[DFT-PBEsol] CdSnAsP (space group Cc): cell volume per atom = 26.4 Å3/atom
[SevenNet-l3i5 (machine-learned potential)] CuSnO2 (space group P4/nmm, #129): cell volume per atom = 16.5 Å3/atom
[PET-OMat-S (machine-learned potential)] ordered W0.5Mo0.5GeSi (space group Cm, #8): cell volume per atom = 14.5 Å3/atom
[PET-MAD-S 1.6 (machine-learned potential)] sodium nitrite (NaNO2) (space group Imm2, #44): cell volume per atom = 13.0 Å3/atom [expt.: volume = 13.83 Å³/atom (diffraction)]
[RPBE] Ni3RuSi8 (space group Pm-3m): cell volume per atom = 14.1 Å3/atom
[GFN1-xTB (tight binding)] Al4As3Sb (space group Pm): cell volume per atom = 22.5 Å3/atom
[EAM (force field)] nickel trialuminide (NiAl3) (space group R-3m, #166): cell volume per atom = 14.2 Å3/atom
[PBE+D3(BJ)] ordered HgSe0.5Te0.5 (space group Pmc21, #26): cell volume per atom = 32.7 Å3/atom
[DFT-PBE] ordered Ba0.25Sr0.75 (space group Fm-3m, #225): cell volume per atom = 59.3 Å3/atom
[DFT (r2SCAN)] CsScW2O8 (space group P-3m1, #164): cell volume per atom = 20.0 Å3/atom
[DFT-PBE] MgZn5O6 (space group P31m, #157): cell volume per atom = 12.4 Å3/atom
[DFT (LDA)] Ti5VN6 (space group C2/m): cell volume per atom = 8.9 Å3/atom